Simulation summary

HSE06+D3(BJ) run on C₃₁H₁₉N₃ (space group Cc, #9), under 4.5 GPa finished: calculated bandgap = 2.81 eV
r2SCAN run on BaMnBi2O8 (space group C2/m) finished: atomic volume = 15.6 A^3/atom
mBEEF run on Pb2Bi2S3Po2 (space group P-3m1) finished: effective mass of electrons = 0.09 m0
r2SCAN run on Lu₆TeO₁₂ (space group R3̄, #148) finished: effective mass of electrons = 0.65 m0
r2SCAN+D3(BJ) run on Sn3S4Te2 (space group P3m1) finished: near-Fermi-level density of states (DOS, window half-width ≈ 0.2 eV) = 0.264 states/eV per atom
HSE06 run on NaMg₂AlSeS₃ (space group Cm, #8), under biaxial strain of +1% in the (010) plane finished: atomic volume = 23.8 A^3/atom
r2SCAN run on SrB₂PbO₆ (space group R3̄, #148), under biaxial strain of +3% in the (0001) plane finished: E_strained − E_unstrained = 13.02 meV atom⁻¹, avg. in-plane stress (+ = tension) = 5.617 GPa
PBEsol run on Ca₄Au₄AsPBi₂ (space group P3m1, #156), cell parameters taken from Sr₄Au₄AsPBi₂ finished: near-Fermi-level density of states (DOS, window half-width ≈ 0.4 eV) = 0.332 states/eV per atom
HSE06 run on GaBi (space group P2/m) (remark: doubtful: it includes the strain energy of another functional's geometry) finished: formation energy from the elements = 0.13 eV/atom
rev-vdW-DF2 run on W₃S₂Te₄ (space group P3m1, #156) finished: calculated density = 8.887 g/cc, mean nearest-neighbour distance = 2.636 Å, length of lattice vector a = 3.399 Å, length of lattice vector c = 21.02 Å, average W-site bond length (6 nearest neighbors) = 2.636 Å
SevenNet-0 (machine-learned potential) run on In₂Ga₅P₅Sb₂ (space group R3m, #160) finished: formation energy from the elements = -0.24 eV/atom
rev-vdW-DF2 run on 2H-CdI2 (space group P-3m1) finished: atomic volume = 36.0 A^3/atom; vs measured: CdI2 (P3m1): volume = 35.47 Å³/atom (diffraction)
r2SCAN run on MgAt₂ (space group I4̄2d, #122) finished: bulk modulus B_0 = 7 GPa
PBEsol+DMFT run on FeCoSi (space group P3m1, #156), under biaxial strain of +1% in the (112̄0) plane finished: largest long-lived d-shell local moment in the paramagnetic state = 2.353 μB, maximum instantaneous local moment of a d shell = 2.600 μB
HSE06 run on TaCoAl5 (space group P4/mmm) (remark: doubtful: it includes the strain energy of another functional's geometry) finished: formation energy from the elements = -0.28 eV/atom
r2SCAN run on GaAl6NP6 (space group Cm) finished: formation energy from the elements = -0.73 eV/atom